Q: What does PBEsol+SOC give for tetragonal UIr2Ge2 (space group I4/mmm, No. 139) (+3% biaxial strain parallel to (001), zero out-of-plane strain) (remark: not the ground state; doubtful)?
A: The net moment is 0.4 μB per atom.

Task: estimate the MVS result for tetragonal MgFePd6 (space group P4/mmm, No. 123) (-1% (001) biaxial strain).
Answer: net moment 0.6 μB per atom

Q: What does GGA-PBEsol give for CoRh4Ni2Cu (space group P4mm) (on the lattice of CoPt4Ni2Cu)?
A: The bulk modulus is 171 GPa.

Q: What does HSE03 give for cubic UPtSn (space group F-43m, No. 216)?
A: The net moment is 0.7 μB per atom.

Q: What does MACE-MPA-0 (machine-learned potential) give for rhombohedral IrCo2PdGa4 (space group R-3m, No. 166) (remark: without LO-TO splitting)?
A: The top optical phonon is 191 cm⁻¹.

Task: estimate the GGA-PBEsol result for orthorhombic lead iron tantalate (space group Pmm2, No. 25) (remark: not the ground state).
Answer: density of states within about 0.2 eV of the Fermi level 0.307 states/eV per atom, spin polarisation near the Fermi level -47.24 % and largest spin moment on one atom 3.283 μB
As measured, Pb2FeTaO6 (alloy, R3m) has an ordered moment of 3.08 μB (for Fe, 10 K, neutron powder diffraction).

Q: What does OFR2 give for Nb3B2 (space group P4/mbm)?
A: The volume is 13 Å³ per atom.

Task: estimate the PET-MAD-S 1.6 (machine-learned potential) result for Ge6Se5Te (space group C2/m).
Answer: lowest optical phonon at the zone centre (negative if imaginary) -95.86 cm⁻¹

Task: estimate the r²SCAN result for orthorhombic Fe3Co2PtNi2 (space group Fmmm, No. 69) (remark: doubtful: it relaxed to a cell whose proportions differ from the given one's by over 8%).
Answer: energy of formation -0.1 eV per atom

Task: estimate the HSE result for tetragonal Mg4CuGa (space group I422, No. 97) (under 4 GPa).
Answer: density of states within about 0.2 eV of the Fermi level 0.315 states/eV per atom

Task: estimate the GGA-PBEsol result for trigonal PbMg7S6Se2 (space group P3m1, No. 156).
Answer: mean electron mass 1.24 electron masses

Task: estimate the rVV10 result for V2MoSe6 (space group P1) (P1 order).
Answer: energy of formation -0.6 eV per atom

Q: What does GGA-PBEsol give for SrNiBr6 (space group R-3)?
A: The shear modulus (Hill average) is 4.94 GPa, the Young's modulus (Hill average) is 14.04 GPa, the elastic constant C11 is 41.25 GPa, the elastic constant C12 is 24.78 GPa and the elastic constant C13 is 23.06 GPa.

Q: What does LDA give for Hf4Mo3 (space group C2/m)?
A: The density of states within about 0.2 eV of the Fermi level is 1.142 states/eV per atom.

Q: What does SCAN give for tetragonal Ti2Ir2In (space group P4/mbm, No. 127) (remark: doubtful: it includes the strain energy of another functional's geometry)?
A: The energy of formation is -0.8 eV per atom.

Q: What does HSEsol give for Ni2AuCuIn8 (space group P422) (+2.25% shear strain between [001] and [110])?
A: The density of states within about 0.4 eV of the Fermi level is 0.348 states/eV per atom.